Simulation summary

Sr<sub>2</sub>AgAuCu<sub>2</sub>Si<sub>4</sub> [C222] by vdW-DF-cx → V/N 18 Å³/atom
ScZrN [P-6m2], -0.75% biaxial strain in the (11-20) plane by r2SCAN+SOC → V/N 16 Å³/atom
RbTaF<sub>6</sub> (rubidium hexafluorotantalate) [Fm-3m] by DFT-PBEsol → V/N 26 Å³/atom
Mg2SiO4 [Fd-3m], -1.5% uniaxial strain along [111] by PET-MAD-S 1.6 (machine-learned potential) → V/N 9 Å³/atom; vs experiment: unstrained Mg2SiO4 (Fd-3m): volume 9.36 Å³/atom (diffraction)
ordered AlAs<sub>0.5</sub>Sb<sub>0.5</sub> [P3m1], +0.5% equibiaxial strain in (0001) by LDA+SOC → V/N 26 Å³/atom
LaAu<sub>2</sub>ZnAl<sub>2</sub> [P-3m1] by OFR2 → V/N 20 Å³/atom
NbIr [Cmcm] by DFT-r2SCAN → V/N 16 Å³/atom; vs experiment: NbIr (P4/mmm): volume 15.66 Å³/atom (diffraction)
Sn3SSe2 [C2/m] by DFT-PBEsol → V/N 25 Å³/atom